PET-OMAD-S+D3(BJ) (machine-learned potential) predicts that Zn$_{2}$TeSe (C2) has a cell volume per atom of 24 Å³/atom.
GGA-PBE predicts that a neutral W vacancy (site 2 of 3) in WMoSi4 (P2) (36-atom cell) has an average outward displacement of the defect's nearest neighbors of -0.079 Å and a maximum atomic displacement in the host lattice of 0.127 Å.
HSE06@PBE predicts that a rock-salt zinc monoxide(001) slab (10.7 Å thick layer) has an E$_{vac}$ − E$_{VBM}$ of 6.5 eV. Experiment gives ZnO (P63mc) an ionisation energy of 7.82 eV (photoemission threshold).
LDA predicts that CoAg (P$\bar{6}$m2) has a density of electronic states g(E) within roughly 0.2 eV on either side of the Fermi level of 1.341 states/eV per atom, an average v$_{F}$ of 2.698 10⁵ m/s, a spin polarisation near the Fermi level of -76.39 % and a maximum local spin moment of 1.659 Bohr magnetons.
GGA-PBEsol gives the (110) surface of PtNiZn2 (Pmmm) (10.7 Å film) a surface energy σ of 1.6 J m⁻².
SevenNet-0+D3(BJ) (machine-learned potential) predicts that Hf2ZrS2Se4 (Cm) has a formation energy from the elements of -1.5 eV atom⁻¹.
GGA-PBE gives the (100) surface of PtNiGeSi (Pmn21) (3.5 Å film) a density of electronic states g(E) within roughly 0.2 eV on either side of the Fermi level of 0.646 states/eV per atom.
LDA predicts that a neutral Te$_{S}$ center (next to 2 Bi and 4 Sc) in a sheet of ScBiSSeTe (supercell of 20 atoms) (remark: doubtful) has an E$_{vac}$ − E$_{VBM}$ of 5.7 eV.
GGA-PBEsol gives the (110) surface of W3Mo2 (C2/m) (12.6 Å film) a density of electronic states g(E) within roughly 0.2 eV on either side of the Fermi level of 0.715 states/eV per atom.
r²SCAN gives an Al$_{Sn}$ center (next to 6 Ag and 3 Sc) in ScAgSn (P31m) (1/9 substitution) a lattice constant a of 7.129 Å, a length of lattice vector c of 4.296 Å, an average distance from the dopant site to its 9 nearest neighbors of 2.766 Å and a relative change in mean atomic volume of -1.397 %.
PET-MAD-S 1.6 (machine-learned potential) predicts that Cs2PbGeI6 (P4/m) has a Voigt–Reuss–Hill shear modulus of 8.42 GPa, a Hill Young's modulus E$_{H}$ of 21.70 GPa, a highest zone-center phonon frequency of the computed cell of 120.2 cm-1, a Hill-averaged Poisson ratio of 0.288, a longitudinal acoustic velocity (polycrystalline average) of 2.444 km s⁻¹ and a transverse sound velocity v$_{t}$ of the polycrystalline aggregate of 1.334 km s⁻¹.
r²SCAN+D3(BJ) predicts that a Te$_{Cl}$ center in SiS2-type beryllium dichloride (12.5% Te substitution) has a total spin moment per cell of 1 Bohr magnetons and a maximum local spin moment of 0.492 Bohr magnetons.
HSE06 predicts that Tl$_{2}$Ga$_{2}$Se$_{3}$Te (P3m1) has a calculated energy of the lowest unoccupied state relative to the highest occupied state of 0.181 eV.
GGA-PBEsol predicts that a neutral Li$_{i}$ center in hafnium titanate (HfTiO$_{4}$) (P$\bar{4}$2$_{1}$m) (24 atoms per supercell, pure elements as reference) has a defect formation enthalpy ΔH$_{f}$ of -1.1 eV.
vdW-DF2 gives a neutral Sn$_{Ge}$ center in Mg$_{2}$SnGeO$_{6}$ (R3) (40 atoms per supercell, pure elements as reference) (remark: doubtful: it includes the strain energy of another functional's geometry) a defect formation enthalpy ΔH$_{f}$ of 0.9 eV.
rigid-ion Morse (force field) gives magnesium metasilicate (MgSiO$_{3}$) (C2/m) a cell volume per atom of 9 Å³/atom. Experimentally, MgSiO3 (Pbca) has a volume of 10.39 Å³/atom (diffraction).